First-principles data

1. Co1 Mn1 Pd1 Pt1 (Pmmm, no. 47), -0.8% uniaxial strain along [010]: PBE distance from Co to its farthest first-shell neighbor 2.718 angstrom, average Poisson strain 0.296 %
2. Ag1 Al1 Co1 Cu1 (I-4m2, no. 119), -2% biaxial strain in the (001) plane: PBEsol net magnetization 0.00 Bohr magnetons per atom
3. O7 Y2 Zr2 (Fd-3m, no. 227), -2.4% biaxial strain in the (001) plane: PBEsol electron band mass 0.70 m_0
4. Cd1 S1 Se1 Zn1 (P3m1, no. 156), -0.75% biaxial strain in the (0001) plane: PBEsol strain energy 0.801 meV per atom, direction-averaged in-plane stress σip (positive for tension) -0.724 GPa
5. Mo1 Pd1 S4 (Imma, no. 74): PET-MAD-S 1.6 (machine-learned potential) isotropic shear modulus μ (Hill approximation) 20.28 GPa, Young's modulus (Voigt–Reuss–Hill average) 53.09 GPa, Poisson's ratio (Voigt–Reuss–Hill average) 0.309, longitudinal acoustic velocity (polycrystalline average) 3.927 km s⁻¹, transverse acoustic velocity vT in polycrystalline form 2.065 km s⁻¹, Debye temperature from elastic wave velocities 256.6 K
6. Mo1 O12 Re3 (Cmmm, no. 65): LDA mean density of states in a window of roughly ±0.4 eV centred on EF 0.194 states/eV per atom
7. As1 Ca2 K2 P1 (P4mm, no. 99): PBE E_form -0.83 eV atom⁻¹
8. Fe (Fm-3m, no. 225): PET-MAD-S 1.6 (machine-learned potential) K0 247 GPa; vs expt.: Fe (Im-3m): bulk modulus = 168.3 GPa (isothermal)
9. rock-salt InP (Fm-3m): PBEsol K0 85 GPa; vs expt.: bulk modulus = 130 GPa (NaCl, high-pressure phase, extrapolated to zero pressure, ADXD)
10. NbSeTe (P-3m1): PBE+D3(BJ) mean density of states in a window of roughly ±0.2 eV centred on EF 0.995 states/eV per atom, single-crystal elastic constant C11 121.9 GPa, single-crystal elastic constant C12 34.42 GPa, single-crystal elastic constant C13 18.36 GPa, single-crystal elastic constant C33 61.09 GPa, single-crystal elastic constant C44 -6.98 GPa
11. B2 RbBr, +1.5% uniaxial strain along [110]: PW91 electron band mass 0.32 m_0
12. Ag1 Al3 La1 (I4mm, no. 107): PBE (remark: without LO-TO splitting) highest Γ-point phonon frequency 323 1/cm
13. Sn4GeSi3 (R3m), +0.5% biaxial strain in the (0001) plane: GFN1-xTB (tight binding) strain energy 0.123 meV per atom, direction-averaged in-plane stress σip (positive for tension) 0.295 GPa
14. Ag2Se (Fm-3m), -1.2% biaxial strain in the (001) plane: PET-OMAD-S (machine-learned potential) volume per atom 20.7 Å3/atom; vs expt.: unstrained Ag2Se (P212121): volume = 19.80 Å³/atom (diffraction)
15. Ag1 K1 O3 V1 (Cmcm, no. 63): PBE+U net magnetization 0.17 Bohr magnetons per atom
16. Co7 Pd3 (P3m1, no. 156), +1% uniaxial strain along [1-100]: PBE mean density of states in a window of roughly ±0.2 eV centred on EF 0.946 states/eV per atom, spin polarisation near the Fermi level -67.88 %, largest local magnetic moment (spin contribution) 1.903 μB, strain energy 0.788 meV per atom, axial stress under uniaxial loading (tensile positive) 2.172 GPa
17. Co1 Cu1 Ni2 (P-6m2, no. 187): r2SCAN (remark: doubtful: it includes the strain energy of another functional's geometry) E_form 0.03 eV atom⁻¹
18. C4 Hf1 Si3 (P-4m2, no. 115): PBE (remark: doubtful: it includes the strain energy of another functional's geometry) E_form -0.10 eV atom⁻¹
19. S1 Se2 Sn3 (I4/mmm, no. 139): PBEsol ρ 5.932 g/cm³, mean distance to the closest neighbouring atom 2.906 angstrom, unit-cell edge length a 4.163 angstrom, c-axis length 17.64 angstrom, avg. NN distance at the Sn site (6 neighbors) 2.943 angstrom
20. C2 Fe1 Mn1 O6 (R-3, no. 148): PBE E_form -1.31 eV atom⁻¹
21. Ge6 S1 Te5 (P1, no. 1), +0.5% biaxial strain in the (001) plane: PBEsol volume per atom 25.2 Å3/atom
22. Mg2VF8 (I-42m): PBE+U largest local magnetic moment (spin contribution) 1.000 μB
23. Al2 As1 Sb1 (Pmn2_1, no. 31): revPBE calculated smallest valence-to-conduction band gap at the same k-point 0.934 eV
24. I2 P1 Pb1 Sc1 (P-6m2, no. 187): HSEsol calculated band gap 1.30 eV
25. Ge2 Si1 Sn1 (I-42d, no. 122), -2% biaxial strain in the (001) plane: PBEsol unit-cell edge length a 5.714 angstrom, c-axis length 11.77 angstrom, ρ 5.047 g/cm³, mean distance to the closest neighbouring atom 2.450 angstrom, minimum first-shell distance around Si 2.396 angstrom, distance from Si to its farthest first-shell neighbor 2.396 angstrom
26. As1 Mn2 Na2 Sb1 (P4mm, no. 99), -0.75% biaxial strain in the (001) plane: PBEsol out-of-plane strain ε⊥ for the (001) orientation 0.561 %
27. rutile HfO2 (P42/mnm): PW91 calculated band gap 3.95 eV; vs expt.: HfO2 (amorphous): band gap = 5.7 eV (electron energy loss spectroscopy)
28. InGaSe2 (P63mc): PBE+D3(BJ) unit-cell edge length a 3.893 angstrom, c-axis length 16.41 angstrom, ρ 5.282 g/cm³, mean distance to the closest neighbouring atom 2.571 angstrom
29. Hg5 Pb1 S2 Se4 (Cm, no. 8): MACE-MPA-0 (machine-learned potential) (remark: without LO-TO splitting) highest Γ-point phonon frequency 221 1/cm
30. C1 Hf3 N3 Zr1 (R3m, no. 160), +0.5% uniaxial strain along [0001]: PET-OMat-S (machine-learned potential) strain energy 0.286 meV per atom, axial stress under uniaxial loading (tensile positive) 1.547 GPa
31. GeBi3SbS7 (P3m1), -2% biaxial strain in the (0001) plane: rev-vdW-DF2 calculated smallest valence-to-conduction band gap at the same k-point 0.607 eV
32. Ga1 In7 Se4 Te4 (Pm, no. 6), +2% uniaxial strain along [100]: MACE-MPA-0+D3(BJ) (machine-learned potential) strain energy 1.771 meV per atom, axial stress under uniaxial loading (tensile positive) 0.890 GPa